Computed values

Task: estimate the r2SCAN meta-GGA result for W2O3Br4 (space group C2/m, #12).
Answer: volume 24.0 Å³/atom

Q: What does r²SCAN+rVV10 give for Hg3As2O2F8 (space group P-1, #2)?
A: The volume is 14.6 Å³/atom.

Q: What does r2SCAN meta-GGA give for BaAuSn3 (space group I4mm, #107)?
A: The volume is 28.6 Å³/atom.
Experimentally, BaAuSn3 (I4mm) has a volume of 27.75 Å³/atom (293 K, diffraction).

Task: estimate the r2SCAN meta-GGA result for MoPd4Pt4 (space group I4/mmm, #139).
Answer: volume 15.0 Å³/atom

Task: estimate the DFT (PBEsol) result for SrCd2In (space group P4/mmm, #123).
Answer: volume 26.5 Å³/atom

Task: estimate the r2SCAN meta-GGA result for Sr2IrH4 (space group I4/mmm, #139).
Answer: volume 15.4 Å³/atom

Q: What does r²SCAN+rVV10 give for SnHPO3 (space group Cc, #9)?
A: The volume is 14.0 Å³/atom.
Experiment gives it a volume of 14.62 Å³/atom (295 K, diffraction).

Q: What does HSE06+D3 give for SnGe (space group P63mc, #186)?
A: The volume is 27.6 Å³/atom.

Q: What does r2SCAN meta-GGA give for zinc-blende HgTe?
A: The volume is 35.5 Å³/atom.
As measured, HgTe (F-43m) has a volume of 34.01 Å³/atom (diffraction).

Task: estimate the r2SCAN meta-GGA result for LiZnI6Br (space group P1).
Answer: volume 40.0 Å³/atom

Q: What does r2SCAN meta-GGA give for LiBi(TeO3)2 (space group Pc, #7)?
A: The volume is 15.8 Å³/atom.

Task: estimate the r2SCAN meta-GGA result for Ba3Ga2N4 (space group Pnna).
Answer: volume 18.2 Å³/atom
In experiments on Ba3Ga2N4 (Pnna), the volume is 18.23 Å³/atom (diffraction).